First-principles data

Mg$_2$Zn$_3$HgO$_6$ (space group C2) was studied in BEEF-vdW, where its cell volume per atom equals 11 Å³/atom.
CsAlC2O6 (space group R-3) was studied in r2SCAN, where its formation enthalpy equals -2.1 eV/atom.
Within r2SCAN, ordered Hf$_{0.5}$Ti$_{0.5}$Se$_2$ (space group Pmn2$_1$) is found to have a formation enthalpy of -1.2 eV/atom.
V$_3$S$_4$Se$_2$ (space group P3m1) (keeping the Sn$_3$S$_4$Se$_2$ lattice) was studied in r2SCAN+D3(BJ), where its net magnetic moment μ equals 0.4 μB/atom.
Within r2SCAN+D3(BJ), fergusonite LuNbO4 (space group C2/c) is found to have a ⟨ε$_∞$⟩ of 4.620 and an isotropically averaged refractive index n(λ → ∞) of 2.150.
Y$_2$PtO$_2$ (space group I4/mmm) was studied in PBEsol (remark: doubtful), where its density of states within about 0.2 eV of the Fermi energy equals 0.007 states/eV per atom.
Within rev-vdW-DF2, CaAg2SiS3Se (space group P1) (remark: doubtful: it includes the strain energy of another functional's geometry) is found to have a formation enthalpy of -0.8 eV/atom.
Zn$_2$BiSbO$_6$ (space group R$\bar{3}$) was studied in HSE06, where its calculated electronic band gap equals 3.5 eV.
NbCuSn (space group P6$_3$/mmc) was studied in PET-OMAD-S (machine-learned potential), where its formation enthalpy equals 0.0 eV/atom.
AgCd$_2$GaSeS$_3$ (space group Cm) was studied in LDA, where its calculated electronic band gap equals 0.6 eV.
niobium mononitride (space group I4$_1$md) (+1.2% biaxial strain parallel to (001)) was studied in CHGNet 0.3.0+D3(BJ) (machine-learned potential), where its cell volume per atom equals 11 Å³/atom. As measured, unstrained NbN (Fm-3m) has a volume of 10.47 Å³/atom (diffraction).
Within r2SCAN+D3(BJ), 3R-niobium diselenide (+1% biaxial strain parallel to (0001)) is found to have a length of lattice vector a of 3.493 angstrom, a c-axis length of 19.07 angstrom, a theoretical density of 6.202 g cm⁻³, a mean distance to the closest neighbouring atom of 2.605 angstrom, a shortest Nb nearest-neighbour distance of 2.603 angstrom and a largest Nb–ligand distance in the first coordination shell of 2.609 angstrom. Experimentally, unstrained NbSe2 (3R, R3m) has a = 3.459 Å. Experimentally, unstrained NbSe2 (P63/mmc) has a density of 6.28 g/cm³.
Within MACE-MPA-0 (machine-learned potential), TiAsH (space group F$\bar{4}$3m) is found to have a cell volume per atom of 16 Å³/atom.
Mg$_2$RuH$_6$ (space group Fm$\bar{3}$m) was studied in EV93, where its ⟨ε$_∞$⟩ equals 4.899, its isotropically averaged refractive index n(λ → ∞) equals 2.213 and its linear birefringence (e-ray index minus o-ray index) equals 0.000.
PrRhSi (space group P4/nmm) was studied in PBEsol, where its calculated electronic band gap equals 0.0 eV.
Within PBEsol, Ga3BP3Sb (space group Amm2) (remark: doubtful) is found to have a static dielectric constant ε$_0$ of 13.